Calculated properties

SbI3 (space group P63), -2.4% uniaxial strain along [11-20]; PET-OMat-S+D3(BJ) (machine-learned potential); mean atomic volume 40 Å³ per atom [measured: unstrained SbI3 (R-3): volume 42.20 Å³/atom (diffraction)]
marcasite-type RuAs2 (space group Pnnm); r²SCAN; mean atomic volume 17 Å³ per atom [measured: volume 16.61 Å³/atom (diffraction)]
Na4CuPdF8 (space group P-1), +1.2% biaxial strain parallel to (001); MACE-MPA-0+D3(BJ) (machine-learned potential); mean atomic volume 13 Å³ per atom
Ag2FBr (space group Amm2), pressure: 12 GPa; AM05; mean atomic volume 16 Å³ per atom